Simulation summary

According to PBEsol, Ni (nickel) [No. 225] has a DOS near EF (about ±0.2 eV) of 1.620 states/eV per atom, an average band velocity magnitude at EF of 2.961 10⁵ m/s, a spin polarization near EF of -79.58 %, a shear modulus (VRH average) of 111.3 GPa, a Hill-averaged Young's modulus of 287.5 GPa and an elastic stiffness constant C11 of 323.0 GPa. Measurements on it find a shear modulus of 76 GPa (typical value), a Young's modulus of 207 GPa (bulk) and a C11 of 246.5 GPa (single crystal, 293 K, adiabatic).
According to PBEsol+D3(BJ)-ATM+SOC, InTaSe4 [Cmmm] (on the lattice of BiTaSe4) has a DOS near EF (about ±0.2 eV) of 0.260 states/eV per atom.
At the LAK level, Co2GaAl [P4/mmm] shows a DOS near EF (about ±0.2 eV) of 0.417 states/eV per atom and an average band velocity magnitude at EF of 2.441 10⁵ m/s.
At the PBEsol level, FeCoS2 [Imm2] shows a DOS near EF (about ±0.2 eV) of 0.759 states/eV per atom.
At the PBE level, HfPt₂CoSi₄ [No. 6] shows a DOS near EF (about ±0.2 eV) of 0.366 states/eV per atom.
At the WC level, NiHg₄ [No. 229] (remark: doubtful) shows a DOS near EF (about ±0.2 eV) of 0.265 states/eV per atom.
According to r²SCAN, CuNi3 [Pm-3m] (at 4 GPa) (remark: doubtful) has a DOS near EF (about ±0.2 eV) of 0.875 states/eV per atom and a spin polarization near EF of -64.08 %.
According to PBE+D3, a 2D form of LaTe₃ (lanthanum tritelluride) has a DOS near EF (about ±0.2 eV) of 0.260 states/eV per atom.
According to PBEsol, BiFeO₃ (BFO) [No. 161] (+1.5% (0001) biaxial strain, out-of-plane dimension fixed) (remark: not the ground state) has a DOS near EF (about ±0.2 eV) of 0.635 states/eV per atom, a spin polarization near EF of -56.50 %, a largest atomic spin magnetic moment of 2.943 Bohr magnetons and a half-trace of the in-plane stress tensor (compression negative) of 4.598 GPa. In experiments on BiFeO3 (R3c), the ordered moment is 3.9 μB (for Fe, give or take 0.2, including the spin that spreads onto neighbouring oxygen, at 5 K, by inelastic neutron scattering, on a single crystal).
According to PBE, Hg3Sb2 [Pn-3m] has a DOS near EF (about ±0.2 eV) of 0.487 states/eV per atom.
At the PBEsol+SOC level, rocksalt lanthanum phosphide [No. 225] (-3% isotropic strain within the (001) plane) (remark: doubtful) shows a DOS near EF (about ±0.2 eV) of 0.123 states/eV per atom.
At the PBE level, Ti2NCl [P-6m2] shows a DOS near EF (about ±0.2 eV) of 0.506 states/eV per atom and an average band velocity magnitude at EF of 2.629 10⁵ m/s.
At the PBE level, Sr₂FeVO₆ [No. 123] (pressurized to 16 GPa) shows a DOS near EF (about ±0.2 eV) of 0.244 states/eV per atom, a spin polarization near EF of -40.85 % and a largest atomic spin magnetic moment of 2.316 Bohr magnetons.
At the revPBE level, RuCoNiSi₆ [No. 156] (under +4.5% shear between [0001] and [1-100]) shows a DOS near EF (about ±0.2 eV) of 0.366 states/eV per atom.
At the r²SCAN level, Pt₂Ge [No. 194] (pressurized to 20 GPa) shows a DOS near EF (about ±0.2 eV) of 0.531 states/eV per atom.
According to rev-vdW-DF2, Pd₃Bi₂AlCl₂ [No. 119] (pressurized to 0.5 GPa) has a DOS near EF (about ±0.2 eV) of 0.315 states/eV per atom.
According to r²SCAN, C15 CaAl₂ (pressurized to 1 GPa) has a DOS near EF (about ±0.2 eV) of 0.423 states/eV per atom.
According to PBEsol, ordered Sr₀.₅Ca₀.₅RuO₃ [No. 121] (-1% strain applied along the [100] axis) has a DOS near EF (about ±0.2 eV) of 0.871 states/eV per atom.
According to LDA, TaNb2N3 [Immm] has a DOS near EF (about ±0.2 eV) of 0.466 states/eV per atom.
According to r²SCAN, HfZrSnS₆ [No. 156] has a DOS near EF (about ±0.2 eV) of 0.360 states/eV per atom.
At the r2SCAN+D3(BJ) level, In2PSb [R3m] (at 8 GPa) shows a DOS near EF (about ±0.2 eV) of 0.016 states/eV per atom.
According to r²SCAN, CoNi₂Si₆ [No. 71] (-1% isotropic strain within the (001) plane) has a DOS near EF (about ±0.2 eV) of 0.118 states/eV per atom.
According to PBE, Fe₂Co₃Pt₃ [No. 115] (uniaxial strain ∥ [001]: +2.4%, transverse dimensions constant) has a DOS near EF (about ±0.2 eV) of 0.847 states/eV per atom, a spin polarization near EF of -60.39 %, a largest atomic spin magnetic moment of 3.021 Bohr magnetons, an E_strain of 6.150 meV atom⁻¹ and a tension-positive uniaxial stress of 6.272 GPa.
At the SCAN level, NbSi [Cmmm] (on the lattice of ZrSi) shows a DOS near EF (about ±0.2 eV) of 0.584 states/eV per atom.